At the PET-OMat-S (machine-learned potential) level, LaSb5O12 in R-3m (+0.5% biaxial strain in the (0001) plane) shows a volume of 14.7 Å3/atom. In the lab, unstrained LaSb5O12 (R-3m) shows a volume of 13.96 Å³/atom (293 K, diffraction). At the DFT (PBEsol) level, tetragonal Cs2CdSnBr2Cl4 in No. 139 shows a volume of 32.3 Å3/atom.